Sr5Au2O8 (I4/mmm, No. 139) by r2SCAN => nearest-neighbour Au–O distance 2.03 Å, nearest-neighbour Sr–O distance 2.53 Å
Tb4MgIr (F-43m, No. 216) by r2SCAN => temperature coefficient of resistivity at room temperature 0.34 % per K, electrical resistivity at 77 K 52 uOhm cm, resistivity of a 8 nm nanowire along the most favorable of the three axes at room temperature 280 uOhm cm, current-weighted electron mean free path at room temperature 1.9 nm, Drude relaxation time at room temperature 7.2 fs, Wiedemann–Franz electronic thermal conductivity at room temperature 3.1 W/(m·K)
CuNbO3F (P-1, No. 2), Nb 3d photoelectron line, reference: niobium, in space group 229 by r2SCAN => electron binding energy with the valence band edge Ev taken as zero 205.07 eV, BE shift 2.77 eV, initial-state contribution to the core-level shift 0.96 eV, screening contribution to ΔEB 1.81 eV
fresnoite (Ba2TiSi2O8), hole carriers by r2SCAN with spin–orbit coupling => maximum S²σ/τ at room temperature 18 ×10¹⁰ W/(m K² s), maximum S²σ/τ at 600 K 20 ×10¹⁰ W/(m K² s), maximum S²σ/τ at 900 K 20 ×10¹⁰ W/(m K² s)
diantimony trisulfide (C2/m, No. 12) by HSE06 with spin–orbit coupling => intrinsic electrical conductivity in the most conductive direction divided by the relaxation time at 900 K 0.00052 ×10¹⁸ per Ω m s, undoped electrical conductivity over relaxation time along the second principal axis at 900 K 0.00027 ×10¹⁸ per Ω m s, undoped electrical conductivity over relaxation time along the third principal axis at 900 K 0.00023 ×10¹⁸ per Ω m s
BaCa4Se5 (C2/m, No. 12) by r2SCAN and r2SCAN+rVV10 => clamped-ion dielectric permittivity ε(∞) 5.09, ionic dielectric constant 6.56, optical index n 2.26, birefringence 0.008, sub-bandgap reflectance 0.149, optical polarizability 38.3 Å³ per formula unit
Mg2Al17 (R-3m, No. 166) by r2SCAN => enthalpy of formation 0.10 eV per atom
dimagnesium silicate (Fddd, No. 70) by r2SCAN => average phonon frequency of the Mg atoms 289 1/cm, average phonon frequency of the Si atoms 598 1/cm, average phonon frequency of the O atoms 493 1/cm
ordered Cd0.5Zn0.5O (P-4m2, No. 115), at 300 K by r2SCAN => phononic part of the thermal conductivity for heat flow along the crystallographic a axis 19 W/(m·K), lattice thermal conductivity along [010] 19 W/(m·K), lattice thermal conductivity κl in the c direction 12 W/(m·K)
thorium nitride bromide (P4/nmm, No. 129), hole carriers by HSE06 with spin–orbit coupling => 600 K Seebeck coefficient when doped to 1e+18 carriers per cubic centimeter 769 uV/K, 600 K Seebeck coefficient when doped to 1e+19 carriers per cubic centimeter 570 uV/K, 600 K Seebeck coefficient when doped to 1e+20 carriers per cubic centimeter 373 uV/K, 600 K Seebeck coefficient when doped to 1e+21 carriers per cubic centimeter 180 uV/K
ZnTa2O6 (Imm2) by r2SCAN => square of the largest thickness-shear coupling factor k 29.1 %, highest e31,f under substrate clamping 5.64 C/m2, max. energy harvesting FoM 56.1 GPa
Mg3FeAl9Si5 (P-62m, No. 189) by r2SCAN => critical temperature for superconductivity with Coulomb parameter μ* = 0.10 1.5 K, critical temperature for superconductivity with Coulomb parameter μ* = 0.16 0.30 K
ordered Ga0.5Al1.5O3 (P-1, No. 2), at 600 K by r2SCAN => lattice thermal conductivity 10 W/(m·K), phonon thermal conductivity of the isotopically pure crystal 10 W/(m·K), phonon thermal conductivity for a grain size of 100 nm 7.1 W/(m·K), lattice thermal diffusivity 2.6 mm²/s, ρc_v 3.83 MJ/(m³ K), anharmonic linewidth/frequency (heat-capacity-weighted, %) 1.9
RuAsTe (P2_1/c, No. 14) by HSE06 => clamped-ion dielectric permittivity ε(∞) 16.0, optical index n 3.99, birefringence 0.332, sub-bandgap reflectance 0.359, optical polarizability 11.9 Å³ per formula unit
L10 VPt by r2SCAN => √⟨u²⟩ per Cartesian component for V at 0 K 0.040 Å, √⟨u²⟩ per Cartesian component for Pt at 0 K 0.028 Å
Ag6TaVS8 (P-4m2, No. 115) by HSE06 with spin–orbit coupling => intrinsic electrical conductivity in the a direction divided by the relaxation time at 900 K 0.00015 ×10¹⁸ per Ω m s, intrinsic c-axis conductivity normalised by the relaxation time τ at 900 K 0.00019 ×10¹⁸ per Ω m s
TlAgSe (Pnma, No. 62) by r2SCAN => static k value 43.4
SbSe2 (C2/m, No. 12) by HSE06 with spin–orbit coupling => 600 K conductivity-to-relaxation-time ratio (undoped) 0.00021 ×10¹⁸ per Ω m s, 900 K conductivity-to-relaxation-time ratio (undoped) 0.015 ×10¹⁸ per Ω m s
BaAg2S2 (P-3m1), electrons by HSE06 with spin–orbit coupling => 300 K Seebeck coefficient when doped to 1e+18 carriers per cubic centimeter -300 uV/K, 300 K Seebeck coefficient when doped to 1e+19 carriers per cubic centimeter -126 uV/K, 300 K Seebeck coefficient when doped to 1e+20 carriers per cubic centimeter -34 uV/K
HgP2 (R3m, No. 160) by r2SCAN => hole effective mass in the Fröhlich model 0.78 mₑ, electron Fröhlich mass 0.27 mₑ
platinum monoboride (P-3m1, No. 164) by PBEsol with spin–orbit coupling => phonon energy ħω below which 50% of the resistivity ρ(77 K) arises 9.6 meV
MgFeCrO4 (Imma), at 600 K by r2SCAN+U => median phonon mean free path for heat conduction 71 nm, median group speed of heat-conducting phonon modes 4.3 km/s, median τph (heat carriers) 13 ps
LiTi2O4 (P2/m, No. 10) by r2SCAN+U (remark: has imaginary modes; without LO-TO splitting) => top zone-centre optical mode 636 1/cm [experiment: LiTi2O4 (Fd-3m): highest zone-centre phonon 625.4 cm⁻¹ (film, 294 K, polarised Raman scattering)]
dolomite-type CaCo(CO3)2 by r2SCAN+U and HSE06 => clamped-ion dielectric permittivity ε(∞) 2.87, ionic dielectric constant 5.05, optical index n 1.69, birefringence 0.202, sub-bandgap reflectance 0.066, optical polarizability 9.83 Å³ per formula unit
SbSe (Imm2, No. 44), hole carriers by r2SCAN with spin–orbit coupling (remark: The undoped crystal's own electrons and holes change the coefficient by 10 μV/K or more up to 10²⁰ per cm³ at 300 K, up to 10²⁰ at 600 K and up to 10²⁰ at 900 K, and the second set's often at heavier doping and lower temperature too. Those values, of which some even have their sign reversed, hang on the overlap, and on giving electrons and holes the same relaxation time. r2SCAN can close a real gap. HSE06 gives these bands a gap of 0.02 eV) => 900 K Seebeck coefficient when doped to 1e+18 carriers per cubic centimeter -18 uV/K, 900 K Seebeck coefficient when doped to 1e+19 carriers per cubic centimeter -8 uV/K, 900 K Seebeck coefficient when doped to 1e+20 carriers per cubic centimeter 73 uV/K, 900 K Seebeck coefficient when doped to 1e+21 carriers per cubic centimeter 102 uV/K
Ho2Cu(SO4)2(TeO3)2 (P-1, No. 2), at 600 K by r2SCAN => phononic part of the thermal conductivity for heat flow along the crystallographic a axis 1.6 W/(m·K), lattice thermal conductivity along [010] 1.1 W/(m·K), lattice thermal conductivity κl in the c direction 1.1 W/(m·K)
huangite (CaAl6(SO4)4(OH)12) by r2SCAN+rVV10 => rms displacement of S along c at 298 K 0.065 Å, root-mean-square displacement of sulfur perpendicular to the c axis at 298 K 0.071 Å, rms displacement of O along c at 298 K 0.087 Å, root-mean-square displacement of oxygen perpendicular to the c axis at 298 K 0.085 Å
CuAu2InO6 (C2/c, No. 15) by HSE06 with spin–orbit coupling => intrinsic electrical conductivity in the most conductive direction divided by the relaxation time at 900 K 0.00030 ×10¹⁸ per Ω m s, undoped electrical conductivity over relaxation time along the second principal axis at 900 K 0.00020 ×10¹⁸ per Ω m s, undoped electrical conductivity over relaxation time along the third principal axis at 900 K 8.2e-05 ×10¹⁸ per Ω m s
strontium tungsten oxide (P4/nbm, No. 125), hole carriers by r2SCAN with spin–orbit coupling => 900 K Seebeck coefficient when doped to 1e+18 carriers per cubic centimeter 876 uV/K, 900 K Seebeck coefficient when doped to 1e+19 carriers per cubic centimeter 678 uV/K, 900 K Seebeck coefficient when doped to 1e+20 carriers per cubic centimeter 479 uV/K, 900 K Seebeck coefficient when doped to 1e+21 carriers per cubic centimeter 279 uV/K
trigonal hafnium molybdate (P-31c, No. 163) by r2SCAN+rVV10 (remark: has imaginary modes) => largest imaginary phonon frequency -18 1/cm, maximum phonon wavenumber 1032 1/cm
BaCaMgSbAs (Cmc21) by r2SCAN and r2SCAN+rVV10 (remark: signs depend on the cell's orientation) => electronic contribution to the Pockels coefficient r33 0.86 pm/V, electronic contribution to the Pockels coefficient r51 0.88 pm/V, electronic contribution to the Pockels coefficient r13 0.84 pm/V, electronic contribution to the Pockels coefficient r42 0.04 pm/V, electronic contribution to the Pockels coefficient r23 0.04 pm/V
Ba3MoN4 (Pbca, No. 61) by r2SCAN => highest longitudinal-optic (LO) polar mode frequency 861 1/cm